Computed values

crystal; symmetry; system; theory; remark; result; measured
α-Bi2Te3; -; on the r2SCAN+rVV10 structure; PBEsol; on the structure from r²SCAN+rVV10, of the electrons alone, at long wavelengths; "n 5.43; birefringence magnitude 1.04"; refractive index 9 (at 15000 nm)
YAlO3 perovskite; -; -; revTPSS; -; bulk modulus B 199 GPa; bulk modulus 192 GPa (GdFeO3-type perovskite, isothermal, from high-pressure compression)
CsCl-type CsI; Pm-3m; -; r2SCAN; -; calculated minimum vertical gap between the valence and conduction bands 4.60 eV; band gap 6.3 eV (B2 (CsCl-type))
YbAs; Fm-3m; -; vdW-DF2; -; unit-cell parameter a 5.986 Å; a = 5.698 Å (diffraction)
KEuSiS4; P21; on the r2SCAN structure; r²SCAN+U, with Eu³⁺ and U = 5 eV; -; calculated energy band gap 0.22 eV; band gap 1.72 eV
wurtzite CdSe; P63mc; -; BEEF-vdW; -; "elastic stiffness constant C33 69.0 GPa; elastic stiffness constant C44 11.7 GPa; elastic stiffness constant C66 13.0 GPa"; C33 83.66 GPa (hexagonal, class 6mm), C44 13.2 GPa, C66 14.41 GPa (single crystal, 298 K)
MgO; Fm-3m; on the r2SCAN structure; r²SCAN with independent particles and G0W0's gap, at long wavelengths; -; "n 1.63; birefringence magnitude 0.000"; refractive index 1.71 (infrared, 1-5 um)
ferroelectric Sn2P2S6; -; -; rVV10; -; "unit-cell parameter a 6.674 Å; lattice constant b 7.523 Å; cell length c 11.379 Å; lattice angle β 124.15 deg"; a = 9.378, b = 7.488, c = 6.513 Å (ferroelectric monoclinic Pn, Pn setting, x-ray diffraction, on the paper's own axes)
RhSb3; Im-3; -; PBEsol; -; unit-cell parameter a 9.250 Å; a = 9.232 Å (skutterudite, 298 K)
rutile MgF2; -; -; PBE0; -; "elastic stiffness constant C33 204 GPa; elastic stiffness constant C44 55.3 GPa; elastic stiffness constant C66 95.6 GPa"; C33 199 GPa (tetragonal, single crystal, 298 K), C44 55.2 GPa (single crystal, 298 K, ultrasonic pulse), C66 97.8 GPa (single crystal, 298 K, ultrasonic pulse)
tetragonal KHF2; -; -; r²SCAN+D4; -; highest Γ-point phonon frequency including LO-TO splitting 1704 cm⁻¹; -
orthorhombic PbHfO3; Pbam; -; r²SCAN+D4; -; volume per atom 14.0 Å³/atom; volume 14.10 Å³/atom (100 K, diffraction)
SbSBr; Pnma; -; LAK; -; ΔE_f -0.48 eV/atom; -
Ca2Ge; Pnma; on the r2SCAN structure; HISS; -; calculated minimum vertical gap between the valence and conduction bands 0.89 eV; -
monoclinic GeP; C2/m; on the r2SCAN+rVV10 structure; QSGW; -; calculated minimum vertical gap between the valence and conduction bands 1.55 eV; band gap 0.9 eV
BN; F-43m; -; revTPSS; -; "elastic stiffness constant C33 781 GPa; elastic stiffness constant C44 449 GPa; elastic stiffness constant C66 449 GPa"; C44 480 GPa (cubic)
Cr2GeC MAX phase; P63/mmc; -; rVV10; -; volume per atom 11.5 Å³/atom; -
rock-salt BaSe; Fm-3m; -; PBEsol; -; static dielectric constant 13.8; static permittivity 10.7
matlockite-type SrClF; -; -; rev-vdW-DF2; -; "unit-cell parameter a 4.115 Å; cell length c 6.968 Å"; a = 4.126, c = 6.958 Å (diffraction)
La4Cu6MnS10; P-1; -; HSE06+D3; D3 may have made this false; calculated energy band gap 2.49 eV; -
Sr-åkermanite (Sr2MgSi2O7); P-421m; on the r2SCAN structure; PBE0; -; calculated energy band gap 7.06 eV; optical gap 7.29 eV (powder, 10 K, host exciton peak in synchrotron VUV excitation spectrum)
Pt; Fm-3m; -; LDA; -; magnetization M 0.00 μB per atom; -
cubic FeS2; -; -; r²SCAN+D4; -; volume per atom 13.0 Å³/atom; volume 13.24 Å³/atom (diffraction)
TiRh3; Pm-3m; -; MS2; -; volume per atom 13.8 Å³/atom; volume 13.96 Å³/atom (diffraction)
Tl3CuNb2Se12; P21/c; -; HSE06+D3; D3 may have made this false; volume per atom 26.0 Å³/atom; volume 26.09 Å³/atom (175 K, diffraction)
Mg3Al2Si3O12 garnet; -; -; vdW-DF-cx; without LO-TO splitting; highest-frequency Γ mode without LO–TO splitting 1036 cm⁻¹; -
mohite (Cu2SnS3); -; -; HSE06; -; "unit-cell parameter a 6.679 Å; lattice constant b 11.583 Å; cell length c 6.696 Å; lattice angle β 109.45 deg"; a = 6.653, b = 11.537, c = 6.665 Å (single crystal, single-crystal X-ray diffraction, on the paper's own axes)
Tl4CdI6; P4/mnc; -; r²SCANh; -; "unit-cell parameter a 9.298 Å; cell length c 9.836 Å"; a = 9.231, c = 9.595 Å (293 K, diffraction)
2H-SnS2; P-3m1; -; PBEsol; -; cell length c 6.072 Å; a = 3.62, c = 5.85 Å (CdI2 type)
MnIrSn; F-43m; -; PBE; -; ΔE_f -0.10 eV/atom; -
L12 YPt3; -; -; PET-OMat (a learned potential that was trained on PBE), at its own relaxed structure and not DFT's; -; ΔE_f -1.01 eV/atom; formation enthalpy -348 kJ/mol (give or take 0.021, by direct synthesis calorimetry)
MgCr2O4; Cmcm; -; AM05; -; bulk modulus B 195 GPa; bulk modulus 185.4 GPa (with its pressure derivative fixed at 4, by x-ray diffraction under pressure)